AmAt2·2H2O (space group C2/c) was studied in r2SCAN, where its cell volume per atom equals 18.2 Å³/atom.

CrFe3Sb4 (space group P-3m1) was studied in r2SCAN, where its cell volume per atom equals 19.2 Å³/atom.

NbRuSi (space group Pnma) was studied in r2SCAN, where its cell volume per atom equals 14.7 Å³/atom.

Fe2CoAl4 (space group I4/mmm) was studied in r2SCAN, where its cell volume per atom equals 13.5 Å³/atom.

Within r2SCAN+rVV10, Cs2LiInSb2 (space group Ibam) is found to have a cell volume per atom of 36.2 Å³/atom.

Sc3Au4Ga4 (space group Immm) was studied in r2SCAN, where its cell volume per atom equals 18.1 Å³/atom.

Within r2SCAN, Ca2ScRh5Ge2 (space group P4/mbm) is found to have a cell volume per atom of 17.2 Å³/atom.

Ba2Ni2US5 (space group C2/m) was studied in r2SCAN, where its cell volume per atom equals 22.7 Å³/atom.

Within r2SCAN+U, CdCoPuO6 (space group P-31c) is found to have a cell volume per atom of 12.2 Å³/atom.

Ag2CoBr4 (space group I-42m) was studied in r2SCAN+U+rVV10, where its cell volume per atom equals 26.9 Å³/atom.

Na3CeNp2Se6 (space group C2/m) was studied in r2SCAN+rVV10, where its cell volume per atom equals 26.9 Å³/atom.

ReSbOF10 (space group Cmmm) was studied in r2SCAN+rVV10, where its cell volume per atom equals 14.9 Å³/atom. As measured, ReSbOF10 (P2) has a volume of 15.71 Å³/atom (diffraction).